First-principles data

Crystal & Symmetry & Case & Functional & Remark & Theoretical direct band gap [eV] & experiment \\
\hline
Al2TeSe & P-6m2 & - & HSE06 & - & 2.035 & - \\
Cd₂Zn₃SeTe₄ & #160 & - & SCAN & - & 0.838 & - \\
GeSb₂Se₂Te₂ & - & freestanding sheet, uniaxial strain ε_xx = +0.75%, x ∥ shortest lattice vector & HSE06 & doubtful: the step to a band edge, which was taken from another method's bands, may not hold here & 0.951 & - \\
SrPbSn₂O₆ & #123 & lattice parameters set to SrCaSn₂O₆ values & HSE06@PBE & - & 3.967 & - \\
SnGeSi6 & P-42m & at 1.5 GPa & PBE0 & - & 1.398 & - \\
InGaZnO4 & R3m & +1.5% biaxial strain in the (0001) plane & HSE03 & - & 2.537 & unstrained InGaZnO4 (R-3m): band gap = 3.27 eV (powder, optical gap) \\
Sn2CO2 & I-4m2 & at 3 GPa & PBE & doubtful: the gap is so narrow that the bands may be crossed or inverted & 0.086 & - \\
orthorhombic perovskite YGaO₃ & - & - & r2SCAN & - & 4.730 & - \\
Na2SrSnO4 & P-6m2 & - & PBE & - & 1.081 & - \\
Y₂O₃ & #166 & - & PBE & - & 1.944 & Y2O3 (Ia-3): band gap = 5.6 eV (approximate value) \\
TaNbO5 & Cmmm & - & HSE06 & - & 2.695 & - \\
AgCuS & #63 & under uniaxial strain of -1.2% in the [100] direction & HSEsol & - & 0.910 & unstrained AgCuS (room-temperature orthorhombic (beta), Cmc21): band gap = 0.9 eV (optical diffuse reflectance) \\
RbInTe2 & I4/mcm & - & HSE06+D3(BJ) & - & 2.199 & - \\
Li₁₂Sc₄SO₁₁ & #38 & - & B3LYP & - & 1.413 & - \\
GeSi₃O₈ & #42 & - & HSE06@PBE & - & 6.673 & - \\
2H-SnS2 & P-3m1 & - & r2SCAN+SOC & - & 2.170 & smallest direct gap = 2.88 eV (CdI2 type (C6), direct transition, optical absorption) \\